Calculated properties

According to mBEEF, TiCo₆Ge₆ in No. 191 has a DOS within ~0.4 eV of E_F of 0.537 states/eV per atom. According to PET-OMat-S (machine-learned potential), MgAgZn₂Te₄ in No. 40 has a ΔE_f of -0.42 eV atom⁻¹. According to HSE06+D3(BJ), InHO in No. 2 has a calculated direct band gap of 1.855 eV. At the PET-OMAD-S (machine-learned potential) level, In₈AlGaP₆Bi₄ in No. 5 shows a mean atomic volume of 28.7 A^3/atom. According to r2SCAN, Zn₅HgTe₆ in No. 1 has a photon energy at which the absorption coefficient reaches 10 μm⁻¹ of 1.881 eV, a reflectance at 589 nm of 41.53 %, a real refractive index (589 nm) of 4.433, a real refractive index (193 nm) of 1.278 and an extinction coefficient k at 193 nm of 2.258. According to PBEsol, Mn₃Fe₂Co₂ in No. 8 has a unit cell dimension a of 16.03 Å, a cell length b of 3.904 Å, a c lattice constant of 2.394 Å, a crystal density of 8.801 g/cm3, a mean distance to the closest neighbouring atom of 2.372 Å and a lattice angle β of the conventional cell of 96.60 deg. According to N12, NaZn₂AlSe₄ in No. 40 has a mean atomic volume of 24.4 A^3/atom. According to mBEEF, Ni₃Au in No. 194 (on the lattice of Ni3In) has a net magnetization of 0.53 μB per atom. When unstrained Ni0.75Au0.25 (alloy, Fm-3m) is measured, the saturation moment per atom is 0.32 μB (quenched solid solution, from saturation magnetisation extrapolated to 0 K). At the GFN1-xTB (tight binding) level, In4Ga2P5As in P3m1 (+4.5% uniaxial strain along [1-100], other dimensions held) shows an energy relative to the unstrained structure of 15.61 meV atom⁻¹ and a σ_uniaxial (tensile > 0) of 4.316 GPa. According to LAK, HfPdAs in P-62m has a ΔE_f of -0.70 eV atom⁻¹. According to PBEsol, Mg7S2Se2Te3 in R3m (-2.25% biaxial strain in the (11-20) plane) has a calculated E_gap of 1.33 eV. At the BEEF-vdW level, Mg6S4SeTe in Cm shows a calculated E_gap of 2.01 eV. According to HSE06, calcium metatantalate in No. 12 has a unit cell dimension a of 9.996 Å, a cell length b of 3.822 Å, a c lattice constant of 7.277 Å, a crystal density of 6.629 g/cm3, a mean distance to the closest neighbouring atom of 1.925 Å and a lattice angle β of the conventional cell of 116.2 deg. According to HSE06, IrMn in No. 123 (+1.5% biaxial strain in the (001) plane, other dimensions held) has a calculated E_gap of 0.00 eV. At the HSE06 level, Ba₃As₂O₈ in No. 166 shows a calculated E_gap of 6.25 eV. According to SevenNet-0 (machine-learned potential), anti-CdI2-type CTa₂ has a mean atomic volume of 14.0 A^3/atom. In experiments on CTa2 (P-3m1), the volume is 13.77 Å³/atom (293 K, diffraction). According to PBEsol, Pd₄NiCuSn₂ in No. 47 (+1.5% shear strain between [010] and [001]) has a minimum optical phonon frequency ω_min at the Γ point (imaginary modes negative) of 90.84 1/cm. At the optPBE-vdW level, Pd₃AuZn in No. 15 (remark: doubtful: it includes the strain energy of another functional's geometry) shows a ΔE_f of -0.26 eV atom⁻¹. According to PBEsol, Mg₃CdF₈ in No. 65 (+1.5% biaxial strain in the (100) plane) (remark: doubtful) has a hole effective mass (harmonic mean over directions) of 1.597 m0. At the PBEsol level, Mg4La4Li3CdIn4 in P-43m shows a bulk modulus of 46 GPa. At the OFR2 level, LaTi₂FeO₆ in No. 146 shows a mean atomic volume of 11.3 A^3/atom. At the r2SCAN level, YWO₄ in No. 88 (remark: doubtful: the average over energy may be far from the value at the Fermi level itself, and can even change the other way) shows a DOS within ~0.4 eV of E_F of 0.489 states/eV per atom. At the LDA level, Hf₅Zn₃ in No. 123 (-3% biaxial strain in the (001) plane) (remark: doubtful: the k-mesh, or the interpolation on it, may be too coarse) shows a DOS within ~0.2 eV of E_F of 0.680 states/eV per atom. At the r2SCAN level, TiNiPt₂AlGa in No. 25 (Pmm2 order with 50% unlike pairs) shows a mean atomic volume of 14.2 A^3/atom. At the HSE06 level, InPS₃ in No. 71 shows a calculated E_gap of 2.46 eV. At the PBEsol level, Nb₄Ru₂NiAl₉ in No. 99 shows a minimum optical phonon frequency ω_min at the Γ point (imaginary modes negative) of 71.91 1/cm. At the PBEsol level, Pd₂Ni₃GeSi₃ in No. 38 (+3.6% shear strain between [010] and [100]) shows a DOS within ~0.2 eV of E_F of 0.338 states/eV per atom, an energy relative to the unstrained structure of 3.142 meV atom⁻¹ and a τ_shear of 2.081 GPa. At the PET-OMAD-S (machine-learned potential) level, HgGeTe in No. 31 shows a mean atomic volume of 28.0 A^3/atom. At the WC level, Hf₃TiBi₂As₂ in No. 156 shows a calculated E_gap of 0.00 eV. According to MACE-MPA-0 (machine-learned potential), Cd₂GaBiO₆ in No. 146 has a ΔE_f of -1.30 eV atom⁻¹. At the PBEsol level, Fe₃Co₂ in No. 164 (-3% biaxial strain in the (0001) plane) shows a mean atomic volume of 11.8 A^3/atom. According to PBEsol+DMFT, Ti₂ReSSe₅ in No. 8 has a largest paramagnetic-state d-shell local moment at long times of 0.177 μB, a largest instantaneous d-shell magnetic moment of 1.536 μB and a quasi-particle mass in units of the bare band mass of 1.087.